Simulation summary

1. 4H-SnS2 (P63mc), sheet, 3 layers: DFT-HSE06 calculated minimum direct band gap 2.442 eV [expt.: bulk SnS2 (CdI2 type (C6), P-3m1): smallest direct gap 2.88 eV (direct transition, optical absorption)]
2. corundum-type In2O3, (0001)-oriented surface, 9.7 Å film: DFT-HSE06 calculated minimum direct band gap 2.876 eV [expt.: bulk In2O3 (cubic bixbyite, Ia-3): band gap 2.7 eV (single crystal, photoemission)]
3. CsI, (001) surface slab, about 12 Å thick, with K for the outermost Cs: HSE06@PBE calculated minimum direct band gap 4.502 eV
4. tetragonal PbO, 2D sheet, 1 layer: DFT-PBEsol calculated minimum direct band gap 2.651 eV [expt.: bulk PbO (P4/nmm): smallest direct gap 2.84 eV (300 K, optical absorption)]
5. zinc-blende AlP (F-43m), (1 1 0)-oriented surface, 5.8 Å film: DFT-HSE06 calculated minimum direct band gap 1.239 eV [expt.: bulk AlP (F-43m): smallest direct gap 3.6 eV (298 K, at zone centre)]
6. HgTe (F-43m), (110) surface, 6.9 Å film: DFT-HSE06 calculated minimum direct band gap 1.416 eV [expt.: bulk HgTe (zincblende, F-43m): band gap 0.0 eV (298 K, zero-gap, direct)]
7. α-GeSe, 2D sheet, 4 layers: LAK calculated minimum direct band gap 1.308 eV [expt.: GeSe (Pnma): smallest direct gap 1.52 eV (nanostructure, 4 layers, diffuse reflectance)]
8. Al3InAs4 (Cm), (0 1 0)-oriented surface, 8.2 Å film: HSE06@PBE calculated minimum direct band gap 2.160 eV
9. ZnMg4O5 (C2/m): SCAN calculated minimum direct band gap 4.655 eV
10. ScSbSe2Te (R3m): DFT-HSE06 calculated minimum direct band gap 1.046 eV
11. Sn2SSe3 (Pm): DFT-HSE06 calculated minimum direct band gap 1.380 eV
12. GaAlNP (P3m1), (11-20) surface, 3.5 Å film: WC calculated minimum direct band gap 2.479 eV
13. Pb2Si3C5 (C2), (1 0 0)-oriented surface, 15.0 Å film: r2SCAN+rVV10 calculated minimum direct band gap 1.126 eV
14. BiSbSeTe2 (R3m), 2D sheet, 3 layers: PBE+D3(BJ) calculated minimum direct band gap 0.312 eV
15. BaSnF6 (R-3): HSEsol calculated minimum direct band gap 7.205 eV
16. cerussite (PbCO3) (Pnma), (0 1 0)-oriented surface, 5.2 Å film: HSE06@PBE calculated minimum direct band gap 5.540 eV [expt.: bulk PbCO3 (Pnma): band gap 4.4 eV]
17. Ta2O5 (Cmmm), (0 1 0)-oriented surface, 6.6 Å film: PBE0@PBE calculated minimum direct band gap 5.378 eV [expt.: bulk Ta2O5 (Amm2): band gap 4.0 eV (powder, diffuse reflectance)]
18. MgCdZnO3 (P21/m): DFT-r2SCAN calculated minimum direct band gap 1.738 eV
19. Ga3As2P (I-4m2): DFT-r2SCAN calculated minimum direct band gap 1.377 eV
20. orthorhombic ZnGeN2 (Pna2_1), (1 0 0)-oriented surface, 5.4 Å film: DFT-PBE calculated minimum direct band gap 1.815 eV [expt.: bulk ZnGeN2 (Pna21): band gap 3.4 eV (photoluminescence)]
21. Pt3S2Se4 (C2/m), 2D sheet, 2 layers: PBE+D3(BJ) calculated minimum direct band gap 0.478 eV
22. Sc2S2Se (I-4m2), (1 0 0)-oriented surface, 11.3 Å film: DFT-PBEsol (remark: doubtful: the gap is so narrow that the bands may be crossed or inverted) calculated minimum direct band gap 0.066 eV
23. Al2InN3 (P3m1): BLYP calculated minimum direct band gap 1.203 eV
24. BiCuTeSe (Pmc2_1), (0 1 0)-oriented surface, 4.4 Å film: DFT-PBE calculated minimum direct band gap 0.814 eV